Calculated properties

Formula; Space group; Case; Functional; Remark; Result; measured
Hf₃S₂Se₃Te; Cm; nanosheet, 2 monolayers; rVV10; doubtful; electron affinity χ 5.00 eV; -
Hf₂S₃; R3̄; (112̄0) surface, thickness t = 9.1 Å; r2SCAN meta-GGA; -; surface formation energy 0.87 J m-2; -
Ru₄Pt; P6₃/mmc; -; vdW-DF; -; N(E) within ~0.4 eV of EF 0.970 states/eV per atom; -
ZrNb2Al; P4/mmm; In substituting for Al, 1 in 8; r2SCAN meta-GGA; -; N(E) within ~0.4 eV of EF 0.893 states/eV per atom; -
Zn₂ZrTi₂SnO₁₀; Cm; -; HSE06 hybrid DFT; -; "volumetric mass density 5.015 g/cm3; average distance from each atom to its closest neighbor 1.931 Å; a 10.05 Å; cell parameter along the b axis 3.820 Å; cell length c 10.30 Å; angle between the a and c axes of the conventional cell 92.15 °"; -
Ca3Pt2Au; Cmmm; (100) surface, 9.8 Å film; optPBE-vdW; doubtful: it includes the strain energy of another functional's geometry; surface formation energy 0.77 J m-2; -
MnFe₂Ni; P4mm; (110) surface, thickness t = 6.9 Å; HISS; -; calculated band gap Eg 0.00 eV; -
TiAu₂; I4/mmm; Pd-for-Au substitution (Pd_Au), 1 out of 18; DFT (PBEsol); -; substitution energy E_sub -0.55 eV; -
Ga4B4P5TeSb2; P1; middle pair; r2SCAN meta-GGA; -; "a 7.500 Å; cell parameter along the b axis 8.357 Å; cell length c 9.774 Å; minimum Te–Te separation 4.057 Å"; -
ZrTaAlC; P6₃mc; -; HSE06 hybrid DFT; doubtful: it includes the strain energy of another functional's geometry; formation energy -0.75 eV atom⁻¹; -
BaSrAl₄O₈; P1; -; GAM; -; "average ε∞ 2.858; polarization-averaged long-wavelength refractive index 1.691"; -
Ba₂BiNbO₆; C2/m; (010) surface, thickness t = 9.0 Å; HISS; -; calculated smallest valence-to-conduction band gap at the same k-point 1.968 eV; Ba2BiNbO6 (double perovskite, R-3): smallest direct gap 3.24 eV (film, UV-vis transmission and reflection)
In₂Sb₃GaTe₉; Cm; -; optPBE-vdW; doubtful: it includes the strain energy of another functional's geometry; formation energy -0.16 eV atom⁻¹; -
SnSe₃; P2₁/m; (100) surface, thickness t = 16.8 Å; DFT (PBEsol); doubtful: the gap is so narrow that the bands may be crossed or inverted; calculated band gap Eg 0.10 eV; -
MnO₂; Pnnm; neutral O vacancy (V_O), 24-atom supercell, O-rich conditions; HSE06 hybrid DFT; doubtful: it includes the strain energy of another functional's geometry; defect formation energy 2.23 eV; -
VMo; Pm3̄m; -; DFT (PBEsol); -; volume per atom 14.0 Å³ per atom; -